Computed values

WC predicts that the 4H-SiC(10-10) surface (10.7 Å film, hydrogen-capped) has a computed band gap of 2.48 eV. Experimentally, bulk SiC (4H, P63mc) has a band gap of 3.3 eV (indirect).
r²SCAN gives Hf<sub>4</sub>Ti<sub>4</sub>C<sub>5</sub> (space group C2/m, no. 12) a computed band gap of 0.00 eV.
LAK gives PdSn<sub>4</sub> (space group Ccce, no. 68) a computed band gap of 0.00 eV.
r²SCAN gives wurtzite AgBr a computed band gap of 1.46 eV. Experimentally, AgBr (Fm-3m) has a band gap of 2.5 eV (powder, UV-vis diffuse reflectance).